Compound & Symmetry & System & experimental value & Theory & Remark & Result \\
\hline
Co-Pt compound CoPt & - & (10-10) surface slab, ca. 9 Å thick & - & r²SCAN & - & mean density of states in a window of roughly ±0.2 eV centred on EF 0.743 states/eV per atom; spin polarization P close to the Fermi level -44.75 %; largest atomic spin magnetic moment 2.189 μ_B \\
Mg-Zr-Pd compound MgZr3Pd12 & P4/mmm & neutral Pd monovacancy (VPd) (site 2 of 5), supercell size: 32 atoms, reference: pure elements & - & GGA-PBEsol & - & energy of formation 2.39 eV \\
Rb2SnBr2Cl4 & I4/mmm & - & - & rev-vdW-DF2 & - & calculated band gap 1.50 eV \\
Hg2Zn2OF6 & Fd-3m & - & - & DD-RSH-CAM & - & calculated maximum gap around the Fermi energy 4.495 eV; calculated HOMO-LUMO gap 4.495 eV \\
Cr3Si-type Nb3Pt & - & Mo replacing Pt (MoPt), substituted fraction x = 1/8 & - & BEEF-vdW & - & mean density of states in a window of roughly ±0.4 eV centred on EF 1.019 states/eV per atom \\
Hf4C3O & Cmmm & neutral C monovacancy (VC) (site 1 of 2), supercell of 32 atoms & - & r²SCAN & - & mean density of states in a window of roughly ±0.4 eV centred on EF 0.262 states/eV per atom \\
PdCoO2 delafossite & - & Rh replacing Pd (RhPd), Rh doping level: 25% & - & PBEsol+U & - & mean density of states in a window of roughly ±0.4 eV centred on EF 0.337 states/eV per atom \\
barium nickel oxide (BaNiO2) & Cmcm & Si replacing Ni (SiNi), substituted fraction x = 1/8 & - & r²SCAN & - & calculated maximum gap around the Fermi energy 0.648 eV; calculated HOMO-LUMO gap 0.648 eV \\
Sc4CNS2 & P2/m & - & - & vdW-DF-cx & - & mean density of states in a window of roughly ±0.4 eV centred on EF 0.255 states/eV per atom \\
ytterbium copper silicide (YbCu2Si2) & I4/mmm & (100) slab, 5.9 Å thick & bulk YbCu2Si2 (I4/mmm): band gap 0 eV (a metal, no gap) & HISS & - & calculated band gap 0.00 eV \\
Ni3Ti-type TiPd3 & - & Ba replacing Ti (BaTi) (site 2 of 2), substituted fraction x = 1/12 & - & r²SCAN & - & ΔE_sub 1.91 eV \\
Mg3Ni2In2 & R-3m & (0001) surface, 13.9 Å film & - & HSE & - & E_vac − EF 2.67 eV \\
InSn3 & P63/mmc & (0001) surface, 10.9 Å film & - & WC & - & γ_surf 0.46 J/m^2 \\
rubidium silver bismuth chloride & I4/m & (100) slab, 3.7 Å thick & - & DFT-LDA & - & calculated minimum vertical band gap 0.235 eV \\
dicalcium cuprate & Immm & Li replacing Cu (LiCu), substituted fraction x = 1/5 & - & GGA-PBEsol & - & ΔE_sub -1.62 eV \\
TiIrO4 & I41md & (110) surface, 4.6 Å film & - & r²SCAN+rVV10 & - & mean density of states in a window of roughly ±0.2 eV centred on EF 0.811 states/eV per atom \\
magnesium palladium fluoride (MgPdF6) & R-3 & (10-10) slab, 5.8 Å thick & - & GGA-PBEsol & - & γ_surf 0.91 J/m^2 \\
Be2Cd2STe3 & Pmm2 & - & - & MACE-MPA-0 (machine-learned potential) & - & volume per atom 26.7 Å3/atom \\
IrRhCoNi & R3m & (11-20) surface, 7.9 Å film & - & GGA-PBEsol & - & mean density of states in a window of roughly ±0.2 eV centred on EF 1.627 states/eV per atom; spin polarization P close to the Fermi level -25.95 %; largest atomic spin magnetic moment 1.917 μ_B \\
Cr-Ru-Co compound CrRu2Co & P4/mmm & neutral Ru antisite on the Co site (RuCo), supercell of 32 atoms & - & MVS & doubtful & mean density of states in a window of roughly ±0.4 eV centred on EF 1.045 states/eV per atom; spin polarization P close to the Fermi level -20.19 %; net spin magnetisation per cell 5.276 μ_B; largest atomic spin magnetic moment 2.922 μ_B \\
Ba-Cu-Bi compound BaCuBi & P-6m2 & neutral Bi monovacancy (VBi), supercell of 24 atoms & - & HSE & - & mean density of states in a window of roughly ±0.4 eV centred on EF 0.389 states/eV per atom \\
barium aluminum sulfide & I422 & - & - & BEEF-vdW & doubtful: it includes the strain energy of another functional's geometry & enthalpy of formation -1.60 eV per atom \\
cadmium vanadium oxide (CdVO3) & P-1 & - & - & HSE06+D3(BJ) & - & calculated band gap 0.87 eV \\
Zn5SSe2Te2 & Cm & - & - & r²SCAN & doubtful & hole conductivity effective mass (directional harmonic mean) 0.284 m₀ \\
Be2SnSiP4 & I-4 & (100) surface, 5.2 Å film & - & SCAN+rVV10 & doubtful: it includes the strain energy of another functional's geometry & γ_surf 1.13 J/m^2 \\
ordered Sn0.5Ge0.5Se & P21/c & neutral Ge antisite on the Se site (GeSe) (next to 2 Ge and 1 Sn), supercell size: 32 atoms, reference: pure elements & - & HSE & doubtful: it includes the strain energy of another functional's geometry & energy of formation 2.38 eV \\
hcp Ru & P63/mmc & (10-11) surface, 10.2 Å film & - & DFT-LDA & - & mean density of states in a window of roughly ±0.2 eV centred on EF 1.070 states/eV per atom \\
Rh-Ni-Al compound Rh2NiAl3 & P4/mmm & neutral Ni monovacancy (VNi), supercell of 24 atoms & - & HSE & - & mean density of states in a window of roughly ±0.4 eV centred on EF 0.222 states/eV per atom \\
Sc-Rh-Pd compound Sc5RhPd4 & P4/mmm & (110) slab, 9.2 Å thick & - & r²SCAN+SOC & - & calculated band gap 0.00 eV \\
cesium fluoride (CsF2) & I4/mmm & (001) slab, 10.7 Å thick & - & r²SCAN & - & avg. NN distance rNN 2.244 Å; extent of the slab's atomic coordinates along the surface normal 9.021 Å; shortest nearest-neighbor distance 1.967 Å \\
CdInSbSe & - & (11-20) film, about 9 Å thick (on the ordered crystal's own axes), with P for the outermost Sb & - & r²SCAN & - & calculated minimum vertical band gap 1.371 eV \\
RbH4VO2F4 & C2/c & neutral F monovacancy (v_F) (site 1 of 2), supercell size: 24 atoms, reference: pure elements & - & GGA-PBEsol & - & energy of formation 5.31 eV \\